Computed values

r2SCAN meta-GGA run on rhombohedral Bi (R-3m) finished: mean atomic volume = 36.7 Å³/atom; vs measured: volume = 35.07 Å³/atom (78 K, diffraction)
DFT (PBE) run on Y2WN2O2 (P-6m2, hexagonal), at 2.5 gigapascals finished: mean atomic volume = 13.5 Å³/atom